First-principles data

* B2PN (space group P-4m2): DFT-PBE formation energy -0.29 eV/atom
* Ti3Co2NiSi3 (space group Amm2): DFT-PBE formation energy -0.79 eV/atom
* Ti2CN (space group R-3m): DFT-PBEsol formation energy -1.47 eV/atom
* PdSn4 (space group Ccce): DFT-PBEsol formation energy -0.29 eV/atom [expt.: formation enthalpy -135 kJ/mol]
* CdSnHg2TeS3 (space group I4/mmm): DFT-PBEsol formation energy -0.23 eV/atom
* In4GaSb4As (space group Imm2): SCAN (remark: doubtful: it includes the strain energy of another functional's geometry) formation energy -0.18 eV/atom
* MgGeN2 (space group R-3m): DFT-PBEsol (remark: doubtful) formation energy -0.48 eV/atom
* CdZnTe2 (space group R3m): SevenNet-l3i5+D3(BJ) (machine-learned potential) formation energy -0.37 eV/atom
* Cd2ZnS2Se (space group Imm2): DFT-PBEsol formation energy -0.65 eV/atom
* Hf4ZrSe10 (space group C2/m), two-dimensional structure, 1-layer: vdW-DF-C09 (remark: doubtful: it includes the strain energy of another functional's geometry) formation energy -1.29 eV/atom
* CdMgGa4O8 (space group F-43m): DFT-PBEsol formation energy -1.98 eV/atom
* ZrMoN2 (space group P-6m2): DFT-PBEsol formation energy -1.11 eV/atom